Calculated properties

MgNb2Ru3 intermetallic (P4/mmm) was studied in r2SCAN+rVV10 (remark: doubtful: the average over energy may be far from the value at the Fermi level itself, and can even change the other way), where its N(E) within ~0.2 eV of E_F equals 0.379 states/eV per atom.

Within PBEsol+SOC, RhCu intermetallic (R-3m) (fixed PtCu cell) is found to have a N(E) within ~0.2 eV of E_F of 1.419 states/eV per atom and a highest spin moment of any atom of 0.002 Bohr magnetons.

HfNb intermetallic (Fd-3m) was studied in r²SCAN, where its N(E) within ~0.2 eV of E_F equals 1.567 states/eV per atom and its Fermi velocity averaged over the Fermi surface equals 4.246 10⁵ m/s.

YCo2Ge2 (I4/mmm) (+1.5% biaxial strain in the (001) plane) was studied in WC, where its N(E) within ~0.2 eV of E_F equals 0.803 states/eV per atom.

LaZn3 intermetallic (Pmmn) (fixed LaAl3 cell) was studied in GGA-PBEsol, where its N(E) within ~0.2 eV of E_F equals 0.855 states/eV per atom.

Within GGA-PBEsol, LaHfRh2 (P4/mmm) is found to have a N(E) within ~0.2 eV of E_F of 0.809 states/eV per atom, a Fermi velocity averaged over the Fermi surface of 3.281 10⁵ m/s, a Hill shear modulus of 32.55 GPa, a Hill-averaged Young's modulus of 90.26 GPa, an elastic constant C11 of 178.0 GPa and an elastic constant C12 of 104.2 GPa.

Within rev-vdW-DF2, Ti2Sn intermetallic (I4/mmm) ([001]–[100] shear strain: +1.2%) is found to have a N(E) within ~0.2 eV of E_F of 1.176 states/eV per atom, a Fermi velocity averaged over the Fermi surface of 1.940 10⁵ m/s, an E_strained − E_unstrained of 0.716 meV atom⁻¹ and a shear stress σ_s of 1.007 GPa.

Within r2SCAN+rVV10, NiZn8 intermetallic (I4/mmm) is found to have a N(E) within ~0.2 eV of E_F of 0.237 states/eV per atom.

fluorite-type CoSi2 (Fm-3m) (+2% biaxial strain in the (001) plane, other dimensions held) was studied in OFR2, where its N(E) within ~0.2 eV of E_F equals 0.359 states/eV per atom, its Fermi velocity averaged over the Fermi surface equals 7.211 10⁵ m/s, its E_strained − E_unstrained equals 11.86 meV atom⁻¹ and its mean biaxial stress (tension positive) equals 7.719 GPa.

Within OFR2, MgTiRuIr (F-43m) (-1% biaxial strain in the (111) plane) is found to have a N(E) within ~0.2 eV of E_F of 0.679 states/eV per atom, a Fermi velocity averaged over the Fermi surface of 4.519 10⁵ m/s, an E_strained − E_unstrained of 3.355 meV atom⁻¹ and a mean biaxial stress (tension positive) of -3.502 GPa.

ZnAg5 intermetallic (P4/mmm) was studied in rSCAN, where its N(E) within ~0.2 eV of E_F equals 0.264 states/eV per atom.

BaAg2PtAu (I4mm) (on the lattice of BaMg2PtAu) was studied in rMS-RPBEl, where its N(E) within ~0.2 eV of E_F equals 0.340 states/eV per atom.

In experiments on CaNi2As2 (I4/mmm), the plasma energy is 4.34 eV (single crystal, in the basal plane, 300 K, ab-plane reflectance). Within r²SCAN, the calcium nickel arsenide CaNi2As2 (I4/mmm) is found to have a N(E) within ~0.2 eV of E_F of 0.487 states/eV per atom, a free-carrier plasma energy averaged over all directions of 4.792 eV, a Drude ħω_p (ab-plane component) of 4.270 eV, a c-axis Drude plasma frequency of 5.694 eV, a direction-averaged ρλ of 12.39 10⁻¹⁶ Ω m² and an in-plane ρλ product of 14.77 10⁻¹⁶ Ω m².

Within LDA (VWN), the titanium nickel silicide TiNi2Si2 (I4/mmm) is found to have a N(E) within ~0.2 eV of E_F of 0.775 states/eV per atom.

Ti2Ir3Al (P4/mmm) was studied in HISS, where its N(E) within ~0.2 eV of E_F equals 0.311 states/eV per atom.

Within LDA, La3NiAl5 intermetallic (P-62m) is found to have a N(E) within ~0.2 eV of E_F of 0.706 states/eV per atom.

Within rVV10, nickel diselenide (P-3m1) (biaxially strained by +1.2% in the (0001) plane) is found to have a N(E) within ~0.2 eV of E_F of 0.506 states/eV per atom, a Fermi velocity averaged over the Fermi surface of 4.720 10⁵ m/s, an E_strained − E_unstrained of 2.717 meV atom⁻¹ and a mean biaxial stress (tension positive) of 1.840 GPa.

Within r2SCAN+D3(BJ)-ATM, the barium palladium germanide BaPdGe3 (I4mm) (-3% [110] uniaxial strain, lateral dimensions fixed) is found to have a N(E) within ~0.2 eV of E_F of 0.359 states/eV per atom, an E_strained − E_unstrained of 8.269 meV atom⁻¹ and a tension-positive uniaxial stress of -4.226 GPa.

ScPtLi2 (P4/mmm) (at 10 GPa) was studied in HSE06, where its N(E) within ~0.2 eV of E_F equals 0.344 states/eV per atom and its Fermi velocity averaged over the Fermi surface equals 5.770 10⁵ m/s.

Within HSE06, Zr2GaC (P63/mmc) is found to have a N(E) within ~0.2 eV of E_F of 0.232 states/eV per atom.

WMoCrC3 (P-6) was studied in LDA, where its N(E) within ~0.2 eV of E_F equals 0.240 states/eV per atom.

In3SbP2As2 (Amm2) was studied in mTASK, where its N(E) within ~0.2 eV of E_F equals 0.159 states/eV per atom.

Within GGA-PBEsol, tricopper germanide (I4/mmm) is found to have a N(E) within ~0.2 eV of E_F of 0.261 states/eV per atom, a Fermi velocity averaged over the Fermi surface of 8.470 10⁵ m/s, a free-carrier plasma energy averaged over all directions of 7.025 eV, a Drude ħω_p (ab-plane component) of 7.479 eV, a c-axis Drude plasma frequency of 6.013 eV and a direction-averaged ρλ of 9.615 10⁻¹⁶ Ω m².

α-elemental tin (uniaxial strain ∥ [110]: -1%) was studied in WC, where its N(E) within ~0.2 eV of E_F equals 0.081 states/eV per atom.